1. HfTi4N4 [I4/m], neutral N vacancy: DFT (r2SCAN) formation energy of a vacancy of the most electronegative species 3.46 eV, net magnetic moment of the vacancy supercell relative to the pristine supercell 0.00 Bohr magnetons
2. GaAlN2 [P3m1], (01-13) surface: DFT (r2SCAN) surface energy 2.73 J/m^2
3. FeAl15Sn8O32 [P1]: HSEsol calculated energy gap 3.41 eV
4. MgHgTe2 [I-42d]: DFT (r2SCAN) ρ 5.76 g/cm^3, decomposition energy (negative if stable) 14 meV/atom, cohesive energy per atom 2.29 eV per atom
5. Bi12SiO20 (bismuth silicon oxide) [I23, no. 197], (110) surface plane: DFT (r2SCAN) ΔE_H* (anion site) -0.24 eV
6. CsCl-type LaAg [Pm-3m, no. 221]: DFT (r2SCAN) magnetization M 0.00 μB/atom
7. La8Ir24AuGa15 [Cmm2]: DFT (r2SCAN) magnetization M 0.00 μB/atom
8. BaPd3Au2(021) surface [Cmmm, no. 65]: DFT (r2SCAN) surface energy 1.15 J/m^2
9. HfMnSi2 [Pbam, no. 55]: DFT (r2SCAN) ΔE_f -0.61 eV per atom
10. Sc2MgO [R-3m], interstitial N: DFT (r2SCAN) (remark: with one O atom pushed out of its site, with the framework broken) E_b of one added N atom 3.62 eV
11. CsNa2F3 [Immm, no. 71]: hybrid DFT (HSE06) calculated smallest direct gap 7.92 eV
12. Mg3CdS4 [P-43m, no. 215]: a hybrid's calculation of manganese's light (HSE06 ΔSCF on r2SCAN+U's structure, scaled to measurement) photon energy of Mn(II) emission 2.187 eV
13. La2SbH3 [C2/m, no. 12]: HSEsol magnetization M 0.00 μB/atom
14. NiSn(BO3)2 [R-3, no. 148], neutral O vacancy: DFT (r2SCAN) net magnetic moment of the vacancy supercell relative to the pristine supercell 0.00 Bohr magnetons
15. spinel manganese ferrite [Fd-3m, no. 227], gap: HSE06, wavelength: 589, thickness: 500: r2SCAN+U with independent particles and HSE06's gap, where absorption reaches 1 per μm (remark: 0.57 eV above the gap) absorption onset (α = 1 μm⁻¹) 2.20 eV
16. HfZr4N4 [I4/m, no. 87]: r2SCAN+rVV10 ΔE_f -1.81 eV per atom
17. BiScSe3 [P21/m, no. 11]: DFT (r2SCAN) V/N 28.3 Å³ per atom
18. chalcopyrite zinc silicon arsenide: hybrid DFT (HSE06) V/N 21.7 Å³ per atom
19. Hf6NiSb2 [P-62m], (21-30) surface, no spin: DFT (PBEsol) surface energy 1.89 J/m^2
20. ZrMnSi2 [Immm, no. 71]: DFT (r2SCAN) bulk modulus B_0 134 GPa
21. Ba4MnRe2O12 [R-3m, no. 166]: DFT (r2SCAN) V/N 14.0 Å³ per atom
22. ZrVO4 [P2/c], (010) surface, on: anion, u: V 0: r2SCAN+U with 0 eV on V ΔE_H* (anion site) -0.55 eV
23. Ga2AsSe [P4/mmm, no. 123]: DFT (r2SCAN) ρ 6.25 g/cm^3, decomposition energy (negative if stable) 313 meV/atom, cohesive energy per atom 3.03 eV per atom, electronic density of states at the Fermi level N(E_F) 0.22 per eV per atom
24. Hf3TaN2 [Cmcm, no. 63], neutral N vacancy, N-rich chemical potentials: DFT (r2SCAN) formation energy E_f 3.33 eV